Benchmark for C9H11AlO2Se (P-1)

Volume: calculated: r²SCAN+rVV10 10.62 Å³/atom; HSE06+D3 11.12 Å³/atom; r²SCAN+D3(BJ) 10.72 Å³/atom; PET-OMat-S+D3(BJ) (machine-learned potential) 10.62 Å³/atom | experiment: 11.39 Å³/atom (163 K, diffraction)